Volume: theory against experiment

ErSi (Cmcm). Experiment gives 20.49 Å³/atom (diffraction) and 20.52 Å³/atom (diffraction). Calculations give 20.99 Å³/atom with GGA-PBE, 19.77 Å³/atom with LDA, 20.31 Å³/atom with GGA-PBEsol, 20.32 Å³/atom with PBE+D3, 21.17 Å³/atom with MACE-MPA-0 (a learned potential that was trained on PBE), at its own relaxed structure and not DFT's, 20.71 Å³/atom with PBE0, 20.83 Å³/atom with r²SCAN and 20.78 Å³/atom with HSE06.

BaSbF5 (Pbcm). Experiment gives 17.44 Å³/atom (diffraction). Calculations give 17.55 Å³/atom with r²SCAN and 16.95 Å³/atom with r2SCAN+rVV10.

Rb2SnO2 (P212121). Experiment gives 24.10 Å³/atom (diffraction). Calculations give 25.54 Å³/atom with PET-OMat-S (machine-learned potential), 24.44 Å³/atom with r²SCAN, 24.03 Å³/atom with PET-OMat-S+D3(BJ) (machine-learned potential), 23.73 Å³/atom with r2SCAN+D3(BJ), 25.88 Å³/atom with GGA-PBE, 22.83 Å³/atom with HSE06+D3, 23.73 Å³/atom with HSEsol and 23.59 Å³/atom with r2SCAN+rVV10.

C18H10F2N2O4 (P-1). Experiment gives 10.92 Å³/atom (293 K, diffraction). Calculations give 9.877 Å³/atom with r2SCAN+D3(BJ), 10.08 Å³/atom with HSE06+D3(BJ), 9.771 Å³/atom with r2SCAN+rVV10, 9.67 Å³/atom with vdW-DF3-opt1, 10 Å³/atom with rVV10 and 9.356 Å³/atom with LDA.

HfI4 (C2/c). Experiment gives 40.23 Å³/atom (diffraction). Calculations give 40.34 Å³/atom with r2SCAN+rVV10.

PdF3 (P321). Measurements give 13.03 Å³/atom (diffraction). Calculations give 14.4 Å³/atom with PET-MAD-S 1.6 (machine-learned potential), 14.23 Å³/atom with r²SCAN and 14.92 Å³/atom with GGA-PBEsol.

CaH4As2O8 (P-1). In the lab it is 10.99 Å³/atom (diffraction). Calculations give 10.58 Å³/atom with r2SCAN+rVV10, 11.6 Å³/atom with SevenNet-0 (machine-learned potential), 11.59 Å³/atom with GGA-PBE, 10.79 Å³/atom with the RPA on the volume (on r2SCAN's orbitals) and 10.86 Å³/atom with r²SCAN.

SrVF5 (P21/c). Experiment gives 13.46 Å³/atom (diffraction). Calculations give 13.4 Å³/atom with r2SCAN+U.

pyrochlore Y2Ti2O7. In the lab it is 11.70 Å³/atom (293 K, diffraction). Calculations give 11.52 Å³/atom with GGA-PBEsol, 11.58 Å³/atom with HSE06, 11.62 Å³/atom with r2SCAN+D4, 11.59 Å³/atom with PBE0, 11.65 Å³/atom with SCAN, 11.22 Å³/atom with LDA, 11.91 Å³/atom with GGA-PBE and 11.69 Å³/atom with r²SCAN.

tetragonal Fe2As. In the lab it is 13.10 Å³/atom (diffraction). Calculations give 13.02 Å³/atom with r²SCAN, 12.98 Å³/atom with GGA-PBE, 12.98 Å³/atom with MACE-MPA-0 (machine-learned potential), 13.37 Å³/atom with PET-OMat-S (machine-learned potential) and 13.03 Å³/atom with OFR2.

PbFCl-type CeOCl (P4/nmm). In the lab it is 19.08 Å³/atom (diffraction). Calculations give 19.1 Å³/atom with r²SCAN, 18 Å³/atom with GGA-PBEsol, 18.73 Å³/atom with PBEsol+U, 18.79 Å³/atom with MACE-MPA-0 (machine-learned potential) and 19.1 Å³/atom with MS0.

Ti3O5 (C2/c). Measurements give 10.68 Å³/atom (300 K, diffraction). Calculations give 12.84 Å³/atom with HSE06.

half-Heusler LiInSn (F-43m). Measurements give 24.80 Å³/atom (diffraction). Calculations give 24.94 Å³/atom with r2SCAN+rVV10, 24.88 Å³/atom with SCAN, 24.85 Å³/atom with GGA-PBEsol, 25.85 Å³/atom with MACE-MPA-0 (machine-learned potential), 23.9 Å³/atom with LDA, 25.27 Å³/atom with r²SCAN, 26.88 Å³/atom with optB88-vdW and 26.07 Å³/atom with GGA-PBE.

LiFeMo2O8 (P-1). In the lab it is 13.14 Å³/atom (173 K, diffraction). Calculations give 13.34 Å³/atom with r2SCAN+U and 14.05 Å³/atom with PBE+U.

C6H8N4O6S2 (C2/c). Measurements give 10.16 Å³/atom (293 K, diffraction). Calculations give 9.69 Å³/atom with r2SCAN+rVV10.

C2H8AsNO3 (P21). Measurements give 9.12 Å³/atom (100 K, diffraction). Calculations give 8.85 Å³/atom with r2SCAN+rVV10.